Crystal & Space group & System & Method & Remark & Result & measured \\
\hline
wurtzite beryllium monosulfide & P6_3mc, No. 186 & biaxially strained by +1.5% in the (11-20) plane & SCAN0 & - & computed smallest direct gap 7.253 eV; energy relative to the unstrained cell 4.715 meV/atom; mean in-plane stress, positive in tension 3.458 GPa & - \\
scheelite-type CaMoO4 & I41/a & +2% biaxial strain in the (001) plane & r²SCAN & - & lattice constant a 5.331 Å; lattice constant c 11.22 Å; density 4.168 g/cm³; mean distance to the nearest neighbour 1.888 Å; shortest distance from Ca to its first shell of neighbours 2.433 Å; longest distance from Ca to its first shell of neighbours 2.533 Å & unstrained CaMoO4 (scheelite, I41/a): a = 5.226, c = 11.43 Å (298 K, X-ray diffraction), density 4.256 g/cm³ (298 K, X-ray diffraction) \\
MgLaZn2Cd & I-4m2, No. 119 & - & PBEsol & - & volume 21.7 Å³/atom & - \\
MgNb2O6 (magnesium metaniobate) & C2/m, No. 12 & same cell size and shape as MgV2O6 & MS0 & - & computed smallest direct gap 4.613 eV & unstrained MgNb2O6 (Pbcn): optical gap 4.2 eV (single crystal, 15 K, optical absorption edge) \\
MnCo & Pmma, No. 51 & at 4 gigapascals & r²SCAN & - & lowest optical phonon at the zone centre (negative if imaginary) 160.3 cm⁻¹ & - \\
ordered Al0.5Ga0.5N & P4/nmm, No. 129 & 2:2 superlattice & r²SCAN & - & mean lattice thermal conductivity at 300 K 19.59 W/(m K); lattice thermal conductivity across the c axis at 300 K 21.25 W/(m K); lattice thermal conductivity along the c axis at 300 K 16.26 W/(m K); mean lattice thermal conductivity at 300 K with a single isotope of each element 19.70 W/(m K) & - \\
LiAgZnGeTe4 & I-4, No. 82 & - & PBEsol & - & shear modulus (Hill average) 13.79 GPa; Young's modulus (Hill average) 36.92 GPa; highest zone-centre vibration of the computed cell 354.8 cm⁻¹; energy of mixing from Li2ZnGeTe4 and Ag2ZnGeTe4 in the I-42m structure -1.760 meV/atom; Poisson's ratio (Hill average) 0.339; longitudinal speed of sound in a polycrystal 3.225 km/s & - \\
TaCo3S4 & P-43m, No. 215 & - & r²SCAN & not the ground state & formation energy -0.60 eV/atom & - \\
LiYSe2 & P-3m1, No. 164 & - & HSE06 & - & lattice constant a 3.997 Å; lattice constant c 6.704 Å; density 4.545 g/cm³; mean distance to the nearest neighbour 2.851 Å & - \\
BaLaCu2Ge2 & P-3m1, No. 164 & - & HSE06 & - & computed band gap 0.00 eV & - \\
In4GaP3Bi2 & Imm2, No. 44 & - & WC & - & computed band gap 0.00 eV & - \\
InBSb2 & P-4m2, No. 115 & -1.6% axial strain in the [001] direction & HSE06 & - & density of states within about 0.2 eV of the Fermi level 0.025 states/eV per atom & - \\